Simulation summary

At the PBE0 level, TlCuSe2 (space group I-42d) shows a length of lattice vector a of 5.880 angstrom and a cell length c of 11.885 angstrom. Experiment gives it a = 5.83, c = 11.6 Å (chalcopyrite, 298 K).
According to LAK, tetragonal copper(II) metaarsenite (CuAs2O4) (space group P42/mbc) has a length of lattice vector a of 8.756 angstrom and a cell length c of 5.614 angstrom. Experiment gives CuAs2O4 (P42/mbc) a = 8.592, c = 5.573 Å (trippkeite).
At the revTPSS level, triclinic Cs2In2O16Te6 (space group P-1) shows a length of lattice vector a of 5.840 angstrom, a cell length b of 7.962 angstrom, a cell length c of 11.253 angstrom, an α of 77.93 deg, a lattice parameter β of 89.76 deg and an interaxial angle gamma of 72.00 deg.
According to vdW-DF3-opt2, hexagonal AlC3Ta4 (space group P63/mmc) has a length of lattice vector a of 3.125 angstrom and a cell length c of 24.145 angstrom. In experiments on it, a = 3.087, c = 23.7 Å (β (413 MAX phase)).
According to r2SCAN+D3, K2AgIn3Se6 (space group C2/c) has a length of lattice vector a of 11.678 angstrom, a cell length b of 11.671 angstrom, a cell length c of 21.260 angstrom and a lattice parameter β of 98.19 deg.
According to r²SCAN, rhombohedral chromium tribromide (CrBr3) (space group R-3) has a length of lattice vector a of 6.387 angstrom and a cell length c of 19.162 angstrom. In the lab, CrBr3 (R-3) shows a = 6.26, c = 18.2 Å (hexagonal cell).
At the B3LYP level, cubic rubidium calcium fluoride (RbCaF3) (space group Pm-3m) shows a length of lattice vector a of 4.507 angstrom. In the lab, it shows a = 4.45 Å (cubic perovskite).
At the r2SCAN0 level, alpha-germanium monosulfide shows a length of lattice vector a of 10.929 angstrom, a cell length b of 3.552 angstrom and a cell length c of 4.572 angstrom. Experimentally, it has a = 10.47, b = 3.64, c = 4.3 Å (295 K, on the paper's own axes).
At the B3LYP level, orthorhombic Au3Hf (space group Pmmn) shows a length of lattice vector a of 4.938 angstrom, a cell length b of 6.202 angstrom and a cell length c of 4.957 angstrom.
At the HSE level, C15 Al2Ca shows a length of lattice vector a of 8.017 angstrom. As measured, it has a = 8.02 Å (C15 Laves).
According to LDA, Cs3As (space group P63cm) has a length of lattice vector a of 10.330 angstrom and a cell length c of 10.837 angstrom. In the lab, it shows a = 10.783, c = 11.147 Å (single crystal, 293 K, single-crystal X-ray diffraction).
At the vdW-DF-cx level, dwornikite (NiSO4·H2O) shows a length of lattice vector a of 6.719 angstrom, a cell length b of 7.684 angstrom, a cell length c of 7.372 angstrom and a lattice parameter β of 117.07 deg. Experimentally, NiSO4·H2O (C2/c) has a = 6.829, b = 7.605, c = 7.463 Å (monoclinic kieserite type (alpha), single crystal, 293 K, C2/c setting, single-crystal XRD, on the paper's own axes).
At the LDA level, monoclinic potassium metasilicate (K2SiO3) (space group P21/c) shows a length of lattice vector a of 6.132 angstrom, a cell length b of 12.492 angstrom, a cell length c of 15.403 angstrom and a lattice parameter β of 107.17 deg.
According to B3LYP, L12 Rh3Ta has a length of lattice vector a of 3.903 angstrom. When it is measured, a = 3.86 Å (L1_2).
According to GGA-PBEsol, zircon-type lutetium orthovanadate has a length of lattice vector a of 7.018 angstrom and a cell length c of 6.180 angstrom. As measured, LuVO4 (I41/amd) has a = 7.024, c = 6.229 Å (zircon-type, single crystal, 296 K, single-crystal X-ray diffraction).
At the r2SCAN+D3 level, ErPt3 (space group Pm-3m) shows a length of lattice vector a of 4.045 angstrom. In experiments on ErPt3 (Pm-3m), a = 4.05 Å (ordered Cu3Au type).
At the LDA level, monoclinic calcium metavanadate (CaV2O6) (space group C2/m) shows a length of lattice vector a of 9.674 angstrom, a cell length b of 3.586 angstrom, a cell length c of 7.036 angstrom and a lattice parameter β of 104.79 deg. In the lab, it shows a = 10.063, b = 3.674, c = 7.04 Å (powder, synchrotron X-ray diffraction, on the paper's own axes).
At the LDA level, CsAg5Te3 (space group P42/mnm) shows a length of lattice vector a of 14.267 angstrom and a cell length c of 4.421 angstrom. When it is measured, a = 14.672, c = 4.601 Å (diffraction).
According to LDA, orthorhombic BaEr2O5Zn (space group Pnma) has a length of lattice vector a of 12.026 angstrom, a cell length b of 5.573 angstrom and a cell length c of 6.881 angstrom. Measurements on it find a = 12.298, b = 5.694, c = 7.045 Å (diffraction, on the paper's own axes).
According to revPBE, monoclinic cesium bismuth telluride (CsBi4Te6) (space group C2/m) (remark: it relaxed far from the starting structure) has a length of lattice vector a of 53.475 angstrom, a cell length b of 4.498 angstrom, a cell length c of 15.166 angstrom and a lattice parameter β of 98.19 deg. When it is measured, a = 51.92, b = 4.402, c = 14.512 Å (single crystal, 293 K, single-crystal X-ray diffraction, on the paper's own axes).
At the r2SCAN+D3 level, cubic titanium tetrabromide shows a length of lattice vector a of 11.162 angstrom. Experimentally, it has a = 11.272 Å (cubic).
At the vdW-DF2 level, schafarzikite (FeO4Sb2) shows a length of lattice vector a of 8.891 angstrom and a cell length c of 6.125 angstrom. Experiment gives FeO4Sb2 (P42/mbc) a = 8.59, c = 5.92 Å (schafarzikite).
At the PBE+D3 level, sapphire (alumina) shows a length of lattice vector a of 4.780 angstrom and a cell length c of 13.038 angstrom. Measurements on it find a = 4.75, c = 12.96 Å (corundum).
At the revPBE level, D022 Pt3V (space group I4/mmm) shows a length of lattice vector a of 3.905 angstrom and a cell length c of 7.964 angstrom. Experiment gives Pt3V (I4/mmm) a = 3.861, c = 7.824 Å (diffraction).